r²SCAN run on GaTlF6 (space group R-3) finished: elastic constant C33 = 83.93 GPa, elastic constant C44 = 45.13 GPa, Poisson's ratio (Hill average) = 0.212, longitudinal speed of sound in a polycrystal = 3.333 km/s, transverse speed of sound in a polycrystal = 2.015 km/s, elastic Debye temperature = 280.2 K
r²SCAN run on AgNi2AlTe4 (space group I-42m) finished: elastic constant C33 = 68.01 GPa, elastic constant C44 = 15.62 GPa, Poisson's ratio (Hill average) = 0.405, longitudinal speed of sound in a polycrystal = 3.589 km/s, transverse speed of sound in a polycrystal = 1.435 km/s, elastic Debye temperature = 162.4 K
HSE06 run on Sc4RuPd2Zn (space group R-3m) finished: elastic constant C33 = 171.3 GPa, elastic constant C44 = 53.78 GPa, Poisson's ratio (Hill average) = 0.302, longitudinal speed of sound in a polycrystal = 5.221 km/s, transverse speed of sound in a polycrystal = 2.779 km/s, elastic Debye temperature = 354.6 K
r²SCAN run on In2CN2O2 (space group P63/mmc) finished: elastic constant C33 = 232.2 GPa, elastic constant C44 = 11.16 GPa, Poisson's ratio (Hill average) = 0.437, longitudinal speed of sound in a polycrystal = 5.519 km/s, transverse speed of sound in a polycrystal = 1.852 km/s, elastic Debye temperature = 269.9 K
BEEF-vdW run on L12 Fe3Pt finished: elastic constant C33 = 175.2 GPa, elastic constant C44 = 51.49 GPa, largest spin moment on one atom = 2.757 μB; vs experimental value: ordered moment = 2.7 μB (for Fe)
PBEsol run on Y4InGaN2 (space group P-6m2) finished: elastic constant C33 = 167.8 GPa, elastic constant C44 = 52.53 GPa, Poisson's ratio (Hill average) = 0.256, longitudinal speed of sound in a polycrystal = 5.280 km/s, transverse speed of sound in a polycrystal = 3.023 km/s, elastic Debye temperature = 368.8 K
N12 run on LaIr3Ni2 (space group P6/mmm) finished: elastic constant C33 = 346.9 GPa, elastic constant C44 = 98.05 GPa, Poisson's ratio (Hill average) = 0.314, longitudinal speed of sound in a polycrystal = 4.750 km/s, transverse speed of sound in a polycrystal = 2.475 km/s, elastic Debye temperature = 327.5 K
r²SCAN run on Sc4AuAg2Cd (space group R-3m) finished: elastic constant C33 = 165.3 GPa, elastic constant C44 = 30.72 GPa, Poisson's ratio (Hill average) = 0.323, longitudinal speed of sound in a polycrystal = 4.383 km/s, transverse speed of sound in a polycrystal = 2.243 km/s, elastic Debye temperature = 274.6 K
PBEsol run on Pb2CdTe3 (space group I4/mmm) finished: elastic constant C33 = 115.8 GPa, elastic constant C44 = 13.24 GPa, Poisson's ratio (Hill average) = 0.281, longitudinal speed of sound in a polycrystal = 3.108 km/s, transverse speed of sound in a polycrystal = 1.716 km/s, elastic Debye temperature = 180.4 K
HSE06 run on KZnP (space group P-6m2) finished: elastic constant C33 = 53.53 GPa, elastic constant C44 = 14.18 GPa, Poisson's ratio (Hill average) = 0.222, longitudinal speed of sound in a polycrystal = 4.969 km/s, transverse speed of sound in a polycrystal = 2.972 km/s, elastic Debye temperature = 335.7 K
optB88-vdW run on SrTlO6I (space group P312) finished: elastic constant C33 = 81.78 GPa, elastic constant C44 = 34.07 GPa, Poisson's ratio (Hill average) = 0.324, longitudinal speed of sound in a polycrystal = 4.478 km/s, transverse speed of sound in a polycrystal = 2.287 km/s, elastic Debye temperature = 301.7 K
r²SCAN run on Ti2CoNi (space group I4/mmm) finished: elastic constant C33 = 220.1 GPa, elastic constant C44 = 59.74 GPa, Poisson's ratio (Hill average) = 0.402, longitudinal speed of sound in a polycrystal = 5.629 km/s, transverse speed of sound in a polycrystal = 2.281 km/s, elastic Debye temperature = 325.6 K
PBEsol run on NaScSe2 (space group P63/mmc) finished: elastic constant C33 = 78.90 GPa, elastic constant C44 = 16.81 GPa, Poisson's ratio (Hill average) = 0.273, longitudinal speed of sound in a polycrystal = 4.399 km/s, transverse speed of sound in a polycrystal = 2.460 km/s, elastic Debye temperature = 287.8 K
PBEsol run on Ba4AsTe2Br (space group I4/mmm) finished: elastic constant C33 = 57.13 GPa, elastic constant C44 = 10.66 GPa, Poisson's ratio (Hill average) = 0.266, longitudinal speed of sound in a polycrystal = 3.235 km/s, transverse speed of sound in a polycrystal = 1.828 km/s, elastic Debye temperature = 177.5 K
PBEsol run on CaCu3Si2 (space group P6/mmm) finished: elastic constant C33 = 250.4 GPa, elastic constant C44 = 55.62 GPa, Poisson's ratio (Hill average) = 0.275, longitudinal speed of sound in a polycrystal = 5.769 km/s, transverse speed of sound in a polycrystal = 3.215 km/s, elastic Debye temperature = 433.9 K
BEEF-vdW run on La2CdZnAs2O2 (space group P-4m2) finished: elastic constant C33 = 82.44 GPa, elastic constant C44 = 21.71 GPa, Poisson's ratio (Hill average) = 0.285, longitudinal speed of sound in a polycrystal = 4.045 km/s, transverse speed of sound in a polycrystal = 2.219 km/s, elastic Debye temperature = 268.8 K
HSE06 run on SrPdBr6 (space group R-3) finished: elastic constant C33 = 37.35 GPa, elastic constant C44 = 11.20 GPa, transverse speed of sound in a polycrystal = 1.358 km/s, elastic Debye temperature = 143.6 K
r2SCAN+D3(BJ) run on TiSeHBr (space group R3m), in the unit cell of HfSeHBr finished: elastic constant C33 = 22.27 GPa, elastic constant C44 = 8.84 GPa, Poisson's ratio (Hill average) = 0.222
HSE06 run on RuTi4Al5 (space group P4/mmm) finished: elastic constant C33 = 158.4 GPa, elastic constant C44 = 116.2 GPa, Poisson's ratio (Hill average) = 0.244, longitudinal speed of sound in a polycrystal = 7.221 km/s, transverse speed of sound in a polycrystal = 4.203 km/s, elastic Debye temperature = 555.4 K
r²SCAN run on Sc3Ag2Cu (space group P-3m1) finished: elastic constant C33 = 153.3 GPa, elastic constant C44 = 31.73 GPa, Poisson's ratio (Hill average) = 0.331, longitudinal speed of sound in a polycrystal = 4.762 km/s, transverse speed of sound in a polycrystal = 2.392 km/s, elastic Debye temperature = 299.4 K
r²SCAN run on Ta6Pd7 (space group R-3m) finished: elastic constant C33 = 378.2 GPa, elastic constant C44 = 46.16 GPa, Poisson's ratio (Hill average) = 0.346, longitudinal speed of sound in a polycrystal = 4.740 km/s, transverse speed of sound in a polycrystal = 2.298 km/s, elastic Debye temperature = 303.6 K
r²SCAN run on BeAg2HfS4 (space group I-42m) finished: elastic constant C33 = 82.91 GPa, elastic constant C44 = 13.36 GPa, Poisson's ratio (Hill average) = 0.401, longitudinal speed of sound in a polycrystal = 4.112 km/s, transverse speed of sound in a polycrystal = 1.670 km/s, elastic Debye temperature = 203.5 K
PBEsol run on AgHF2 (silver bifluoride) (space group P63/mmc) finished: elastic constant C33 = 66.90 GPa, elastic constant C44 = 3.58 GPa, Poisson's ratio (Hill average) = 0.461, longitudinal speed of sound in a polycrystal = 3.388 km/s
PBEsol run on LaLuCu2O4 (space group P-3m1) finished: elastic constant C33 = 249.5 GPa, elastic constant C44 = 10.67 GPa, Poisson's ratio (Hill average) = 0.392, longitudinal speed of sound in a polycrystal = 4.892 km/s, transverse speed of sound in a polycrystal = 2.065 km/s, elastic Debye temperature = 275.3 K